First-principles data

trigonal AsO6SrV (P312) was studied in PET-MAD-S 1.6 (machine-learned potential), where its volume equals 13 Å³ per atom.

rhombohedral Pb3S4Se4W (R3m) (in the WSn3S4Se4 lattice) was studied in DFT-HSE06, where its calculated band gap equals 0.0 eV.

rhombohedral CdIn4P4S (R3m) was studied in DFT-PBEsol, where its hole mass (harmonic mean over directions) equals 0.137 m_e.

Within DFT-HSE06, monoclinic ordered In0.4Ga0.6P (Cm) (-1.2% axial strain in the [010] direction) is found to have an energy relative to the unstrained cell of 1.289 meV/atom and a uniaxial stress, positive in tension of -1.516 GPa.

cubic CuBC4N4 (copper(I) tetracyanoborate) (P-43m) (-1% biaxial strain parallel to (110)) was studied in B3LYP (remark: doubtful: the step to a band edge, which was taken from another method's bands, may not hold here), where its calculated band gap equals 5.2 eV.

Within DFT-PBEsol, hexagonal ordered GaSb0.25P0.75 (P63mc) is found to have an elastic constant C33 of 166.9 GPa, an elastic constant C44 of 36.69 GPa, a Poisson's ratio (Hill average) of 0.246, a Vickers hardness (empirical estimate) of 6.815 GPa, a longitudinal speed of sound in a polycrystal of 5.361 km/s and a transverse speed of sound in a polycrystal of 3.111 km/s.

Within vdW-DF-cx, InAl2As2Sb (Cm) is found to have a hole mass (harmonic mean over directions) of 0.139 m_e.

Within DFT-PBEsol, orthorhombic MnSeO4 (manganese(II) selenate) (Cmcm) (-2.25% biaxial strain parallel to (001)) is found to have a volume of 13 Å³ per atom. Experiment gives unstrained MnSeO4 (Pnma) a volume of 13.39 Å³/atom (diffraction).

In4AlP3Sb2 (Imm2) was studied in DFT-PBEsol, where its elastic Debye temperature equals 259.4 K.

tetragonal Al4Co2CuRu (I4/mmm) was studied in DFT-HSE06, where its calculated band gap equals 0.0 eV.

Within DFT-HSE06, tetragonal As3BiPd4Sr2 (P-4m2) is found to have a density of states within about 0.2 eV of the Fermi level of 0.366 states/eV per atom.

Within rVV10, tetragonal CClN (I4mm) (under 4 GPa) is found to have a volume of 18 Å³ per atom. In the lab, CClN (Pmmn) at ambient pressure shows a volume of 21.63 Å³/atom (diffraction).

Within DFT-PBEsol, monoclinic AuCaGeNaS4 (C2) (-1.5% biaxial strain parallel to (010)) is found to have a calculated band gap of 1.5 eV.

Ta2NbWSe8 (Pmm2) (+3% biaxial strain in the (010) plane) was studied in r2SCAN+rVV10, where its lattice constant a equals 3.522 Å, its lattice constant b equals 12.89 Å, its lattice constant c equals 6.121 Å, its density equals 7.593 g/cm³, its mean distance to the nearest neighbour equals 2.592 Å and its shortest distance from Ta to its first shell of neighbours equals 2.584 Å.

Within LDA+U+SOC, rhombohedral SrPbO3 (strontium metaplumbate) (R-3c) is found to have a mean electron mass of 0.50 electron masses.

cubic Hf3Pd (Pm-3n) was studied in SCAN (remark: doubtful: it includes the strain energy of another functional's geometry), where its energy of formation equals -0.4 eV per atom.

monoclinic AgAuCs2P2Rb2 (C2) was studied in DFT-HSE06, where its shortest distance from P to its first shell of neighbours equals 2.406 Å and its longest distance from P to its first shell of neighbours equals 2.452 Å.

orthorhombic Co5Ga6V (Immm) was studied in DFT-PBEsol, where its net moment equals 0.2 μB per atom.

corundum-type Mg4Ta2O9 (P-3c1) (-0.75% biaxial strain in the (0001) plane) was studied in B3LYP, where its calculated band gap equals 6.3 eV.

Within PET-MAD-S 1.6 (machine-learned potential), Au6SnBi (Pmm2) (remark: doubtful: it relaxed to a cell whose proportions differ from the given one's by over 8%; without LO-TO splitting) is found to have a top optical phonon of 132 cm⁻¹.

Within HSE06+D3, Ga8TeSe4S3 (P3m1) is found to have a calculated smallest direct gap of 1.107 eV.

Within SevenNet-0 (machine-learned potential), tetragonal AgAu2InSb2 (P-4m2) (remark: doubtful: it relaxed to a cell whose proportions differ from the given one's by over 8%; without LO-TO splitting) is found to have a top optical phonon of 122 cm⁻¹.

rhombohedral O8Sb2Sr3 (R-3m) (-1% biaxial strain parallel to (0001)) was studied in DFT-PBEsol, where its mean electron mass equals 0.36 electron masses.

Within PET-MAD-S 1.6 (machine-learned potential), In7AlP8 (Amm2) is found to have an energy of formation of -0.4 eV per atom.